In experiments on TiNi3 (P63/mmc), a = 5.093, c = 8.276 Å (η, D0_24).
Task: estimate the rev-vdW-DF2 result for η-TiNi3 (P63/mmc).
Answer: a 5.072 Å and unit cell dimension c 8.277 Å

As measured, CeIn3 (Pm-3m) has a = 4.68 Å (AuCu3 type).
Task: estimate the optB86b-vdW result for CeIn3 (Pm-3m).
Answer: a 4.668 Å

Task: estimate the r2SCAN+rVV10, corrected for spin-orbit coupling result for CsSbSe2 (P21/c).
Answer: E_form -0.8 eV atom⁻¹

In the lab, Cs2AgBiCl6 (Fm-3m) shows a C11 of 42.8 GPa (single crystal, 293 K, Brillouin light scattering) and a C12 of 21.2 GPa (single crystal, 293 K, Brillouin light scattering).
Task: estimate the r2SCANh result for Cs2AgBiCl6 double perovskite (Fm-3m).
Answer: isotropic shear modulus 10.4 GPa, isotropic modulus of elasticity E 27.8 GPa, ν_iso 0.334, elastic tensor component C11 45.9 GPa, elastic tensor component C12 19.0 GPa and elastic tensor component C13 19.0 GPa